Computed values

Formula	Symmetry	System	Functional	Remark	Effective mass of electrons [mₑ]	lab value
Cs4Au6S5	No. 157	0.5 GPa	DFT-r2SCAN	-	0.68	-
W2Mo2SeS7	No. 8	-	rev-vdW-DF2	doubtful	0.54	-
Ga4Al2P3As3	Cm	-	DFT-PBEsol	-	0.09	-
trigonal Se	P3121	-	DFT-r2SCAN	-	0.28	-
CdZrO3	R3c	+1% biaxial strain in the (10-10) plane, other dimensions held	DFT-PBEsol	-	0.40	-
Al3P2As	Imm2	-	PBEsol+D3	doubtful	0.31	-
ordered CdS0.5Te0.5	No. 115	-	DFT (LDA)	-	0.05	-
TiO2-II	Pbcn	-2% uniaxial strain along [010]	DFT-r2SCAN	doubtful	2.01	unstrained TiO2 (anatase, I41/amd): electron mass = 1 m_e (smallest effective mass, slightly oxygen-deficient)
ordered Mg0.5Zn0.5Se	No. 156	-	DFT-PBE	-	0.13	-
zirconium germanate	No. 119	6 GPa	DFT-r2SCAN	-	0.60	-
spinel Lu2CdSe4	-	under biaxial strain of +1.5% in the (110) plane, other dimensions fixed	DFT-PBE	-	0.12	-
Dion–Jacobson layered perovskite CsLaNb2O7	-	ε_[100] = +2%, uniaxial	DFT-PBE	-	0.52	-
YScAlN3	No. 156	-	DFT-PBE	-	0.29	-
SrPbZr2O6	No. 25	-	DFT-PBE	doubtful	1.26	-
corundum-type gallia	-	under uniaxial strain of +2% in the [0001] direction, other dimensions fixed	GLLB-SC	-	0.27	Ga2O3 (alpha (corundum, rhombohedral), R-3c): electron mass = 0.297 m_e (film, in the basal plane, infrared ellipsometry)
CsYCdSe3	Cmcm	-	DFT-PBEsol	-	0.24	-
Sr3HfTi2O9	No. 65	(001) in-plane biaxial strain of -2%	DFT-PBEsol	doubtful: the result may have an error that comes from the set-up or the analysis	0.61	-
Hf3Ge3Si6N16	No. 1	-	SCAN	-	0.48	-
B6PN5	P31m	-	DFT-PBEsol	-	0.40	-
BaSrHf2O6	Pmm2	-	DFT-r2SCAN	-	0.50	-
ZrGeSiO6	P2	-	mBJ	doubtful	3.63	-
zinc-blende AlAs	F-43m	-1% biaxial strain in the (001) plane	WC	-	0.31	unstrained AlAs (F-43m): electron mass = 0.71 m_e (low temperature)
CuBiBr2I2	No. 10	4.5 GPa	PBE+D3(BJ)	-	0.37	-
Be3CdO4	No. 121	using the Be3MgO4 cell parameters	DFT-PBE	-	0.40	-